1. Fr2K2BrCl3 [Pm]: HSE06 volume 40 Å³ per atom
2. cubic BaFeO₃, at 6 GPa: PET-OMat-S (machine-learned potential) volume 12 Å³ per atom [lab value: BaFeO3 (R3m) at ambient pressure: volume = 13.08 Å³/atom (293 K, diffraction)]
3. LaInTe₂ [R3m], +1% uniaxial strain along [11-20]: PBEsol volume 36 Å³ per atom
4. Sc₂Br₄ICl [Cm]: r²SCAN+D3(BJ) volume 31 Å³ per atom
5. ScIr₂Ga [Fm3̄m]: PBEsol volume 15 Å³ per atom
6. Sn₄SiGe₅ [Cm]: r2SCAN volume 27 Å³ per atom
7. In₄Bi₃Se [I4̄2m]: SevenNet-0 (machine-learned potential) volume 38 Å³ per atom
8. MgYAu₂Cd₂ [P3̄m1], +1% biaxial strain in the (0001) plane: r²SCAN+rVV10 volume 21 Å³ per atom
9. Zr₅Sn [Cmmm]: SOGGA11 volume 23 Å³ per atom
10. Mn3ZnC [Pm-3m]: MS-B86bl volume 12 Å³ per atom
11. WNi₃ [P6₃/mmc]: HISS volume 11 Å³ per atom
12. MgYCu₂ [Fm3̄m]: HSE06 volume 19 Å³ per atom
13. In2Ga4NP4As [P1], +1% biaxial strain in the (100) plane: r²SCAN+rVV10 volume 21 Å³ per atom
14. BaScPdCd [R3m]: GAM (remark: doubtful: it relaxed to a cell whose proportions differ from the given one's by over 8%) volume 30 Å³ per atom
15. Co₂Ni₂AsP [Imma]: r²SCAN+rVV10 volume 11 Å³ per atom
16. NbPd2 [Immm]: r²SCAN+rVV10 volume 16 Å³ per atom
17. Co₄FeNi₃ [Im3̄m]: r2SCAN volume 11 Å³ per atom
18. Ba₃Mg₂As₄ [C2/m]: SOGGA volume 28 Å³ per atom
19. Ba₄Cd [P1̄]: r2SCAN volume 54 Å³ per atom
20. scandium monotelluride [P6₃/mmc]: r2SCAN volume 25 Å³ per atom [lab value: volume = 24.71 Å³/atom (293 K, diffraction)]
21. BiOF [P63mc]: SevenNet-l3i5+D3(BJ) (machine-learned potential) volume 14 Å³ per atom [lab value: BiOF (P4/nmm): volume = 14.57 Å³/atom (diffraction)]
22. Lu₄N₂Te₂Se [C2/m]: r²SCAN+D3(BJ) volume 23 Å³ per atom
23. BaAu₂HfSe₃S [P1]: PBEsol volume 27 Å³ per atom
24. Ga₄AlAs₃N₂ [C2], at 12 GPa: PET-OMAD-S (machine-learned potential) volume 16 Å³ per atom